Calculated properties

* CsC8 (space group Fddd): RPBE volume 14.9 Å³/atom
* CrTiK6O7 (space group Pc): PBE+U volume 19.6 Å³/atom
* ordered Ti0.5Hf0.5O2 (space group Cmmm), -0.8% biaxial strain in the (001) plane: DFT-PBEsol volume 11.3 Å³/atom
* TaScO4 (space group Cmmm), -2.4% biaxial strain in the (001) plane: DFT-PBE volume 11.8 Å³/atom
* SiO2 (space group C2), -2% biaxial strain in the (001) plane: PET-OMAD-S (machine-learned potential) volume 16.8 Å³/atom [lab value: unstrained SiO2 (P3221): volume 12.56 Å³/atom (diffraction)]
* Ge11Si (space group Cm): DFT-PBE volume 23.6 Å³/atom
* AlBiO3 (space group I4/mcm): DFT-PBE volume 11.0 Å³/atom
* Ag5In3O4 (space group C2/m): DFT-r2SCAN (remark: doubtful: it relaxed to a cell whose proportions differ from the given one's by over 8%) volume 19.2 Å³/atom
* PbTi2ZrO6 (space group I-42m): DFT-PBEsol volume 11.4 Å³/atom
* spinel Zr3N4: revPBE volume 13.8 Å³/atom [lab value: Zr3N4 (I-43d): volume 10.94 Å³/atom (diffraction)]
* MoV4N5 (space group R-3m): GFN1-xTB (tight binding) (remark: doubtful: it relaxed to a cell whose proportions differ from the given one's by over 8%) volume 8.2 Å³/atom
* TiCd2GeO6 (space group R3): DFT-PBE volume 12.1 Å³/atom
* SnHfSe4 (space group P-3m1): rev-vdW-DF2 volume 26.3 Å³/atom
* VSeO5 (space group Pnma): SevenNet-l3i5 (machine-learned potential) volume 14.8 Å³/atom
* SnZn2SiO6 (space group R3): DFT-r2SCAN volume 9.8 Å³/atom
* In3Pd5 (space group Pbam): DFT-PBE volume 17.3 Å³/atom [lab value: volume 16.35 Å³/atom (diffraction)]
* ordered Ga0.8Al0.2As (space group R3m): optB88-vdW volume 24.0 Å³/atom
* Sr2NbHfO6 (space group P4/mmm): MACE-MPA-0 (machine-learned potential) volume 13.9 Å³/atom
* HgPbSTe (space group P3m1): MACE-MPA-0 (machine-learned potential) volume 36.5 Å³/atom
* fluorite TiO2: r2SCAN+SOC volume 9.2 Å³/atom [lab value: TiO2 (P42/mnm): volume 10.40 Å³/atom (diffraction)]
* VRuSi (space group F-43m): DFT-r2SCAN volume 15.4 Å³/atom
* Mg2Zn3S4Se (space group R3m): DFT-PBEsol volume 21.1 Å³/atom
* Zn5Hg2S6Se (space group R3m): DFT-PBE volume 22.4 Å³/atom
* stannite HgCu2GeS4 (space group I-42m), +0.75% uniaxial strain along [110]: DFT-r2SCAN volume 20.0 Å³/atom [lab value: unstrained HgCu2GeS4 (I-42m): volume 19.84 Å³/atom (diffraction)]
* Ta2O5 (space group Cmmm), +1% biaxial strain in the (100) plane: optB88-vdW volume 14.0 Å³/atom [lab value: unstrained Ta2O5 (Pmmm): volume 12.73 Å³/atom (diffraction)]
* rock-salt LiBr (space group Fm-3m), at 1 GPa: PBE+D3(BJ) volume 19.0 Å³/atom [lab value: LiBr (Fm-3m) at ambient pressure: volume 20.81 Å³/atom (diffraction)]
* W3NbS8 (space group P-6m2): DFT (LDA) volume 17.1 Å³/atom
* NiPt3Ti4Ge4 (space group R3m): SCAN volume 16.5 Å³/atom
* Al4PtCoNi2 (space group P4/mmm): DFT-PBEsol volume 12.3 Å³/atom
* schreibersite (Fe3P), +0.5% uniaxial strain along [001]: DFT-PBEsol volume 10.7 Å³/atom
* PbGeO2 (space group P4/nmm): vdW-DF-cx volume 17.6 Å³/atom
* ZnB4Sn (space group Pmmm): DFT-r2SCAN volume 10.6 Å³/atom